First-principles data

| Formula | Space group | Case | Method | Result | measured |
|---|---|---|---|---|---|
| Mn4FeSb5 | C2221 | - | r²SCAN | density 6.98 g/cm³; energy above competing phases 38 meV/atom; cohesive energy 3.18 eV/atom; states at Fermi level 0.39 per eV per atom | - |
| rhombohedral Ni3LiO6 | R3, no. 146 | - | r2SCAN+U | formation energy -1.0 eV per atom | - |
| KSiBO4 | C2 | - | HSE | computed least direct gap 6.90 eV; density 2.79 g/cm³; energy above competing phases 18 meV/atom | - |
| NbOF3 | I4 | - | r²SCAN | computed band gap 4.8 eV | - |
| monoclinic lithium hypophosphite | C2/m, no. 12 | - | r2SCAN+rVV10 | magnetic moment 0.0 μB per atom | - |
| hexagonal GaLiGe | P6_3mc, no. 186 | - | HSE | computed least direct gap 0.10 eV | - |
| TeSO5 | P21 | - | r2SCAN+rVV10 | computed least direct gap 3.13 eV | - |
| hexagonal Ir3Na5O12 | P-6, no. 174 | - | r²SCAN | density 5.52 g/cm³; energy above competing phases 28 meV/atom; cohesive energy 4.21 eV/atom; states at Fermi level 0.33 per eV per atom | - |
| monoclinic manganese(III) oxyhydroxide | P2_1, no. 4 | - | r2SCAN+rVV10 | computed band gap 1.0 eV | - |
| orthorhombic Ni2BaGeP | Pnma, no. 62 | - | r2SCAN+rVV10 | density 6.16 g/cm³; energy above competing phases 7 meV/atom; cohesive energy 4.66 eV/atom; states at Fermi level 0.37 per eV per atom | - |
| trigonal Pd3Se5Cl | P31m, no. 157 | - | r2SCAN+rVV10 | volume 20 Å³ per atom | - |
| rhombohedral Bi3SbTe3 | R3m, no. 160 | - | r2SCAN+D3 | magnetic moment 0.0 μB per atom | - |
| triclinic Ni7Na13O20 | P1, no. 1 | - | r2SCAN+U | volume 10 Å³ per atom | - |
| tetragonal MnLaC | P4_2/mmc, no. 131 | - | GGA-PBE | volume 19 Å³ per atom | - |
| PrBi2O4I | P4/mmm | - | r2SCAN+rVV10 | volume 19 Å³ per atom | volume 18.94 Å³/atom (diffraction) |
| cubic Ga2Eu | Fd-3m, no. 227 | - | GGA-PBE | density 7.51 g/cm³; energy above competing phases 57 meV/atom; cohesive energy 2.91 eV/atom; states at Fermi level 0.84 per eV per atom | - |
| cubic CdCaC | F-43m, no. 216 | - | r²SCAN | magnetic moment 0.0 μB per atom | - |
| triclinic Ag2TeS3 | P-1, no. 2 | - | r2SCAN+rVV10 | volume 21 Å³ per atom | Ag2TeS3 (Cc): volume 22.90 Å³/atom (diffraction) |
| rhombohedral FeSc2O5H | R3m, no. 160 | - | r²SCAN | volume 11 Å³ per atom | - |
| monoclinic cobalt metaphosphate | C2, no. 5 | - | PBEsol+U+V (U and V by linear response) | largest moment of an atom by PBEsol+U+V 2.55 μB | - |
| zinc-blende aluminium phosphide | F-43m, no. 216 | no spin | r²SCAN | density 2.34 g/cm³; cohesive energy 4.23 eV/atom | AlP (F-43m): density 2.424 g/cm³, cohesive energy 193 kcal/mol, or 4.18 eV per atom |
| triclinic VBeAsO6 | P1, no. 1 | - | r²SCAN | formation energy -2.1 eV per atom | - |
| tetragonal sodium hexafluorophosphate | I4/m, no. 87 | - | HSE | computed least direct gap 9.87 eV | - |
| orthorhombic Ag2Na5F8 | Immm, no. 71 | - | r²SCAN | density 3.98 g/cm³; cohesive energy 3.58 eV/atom | - |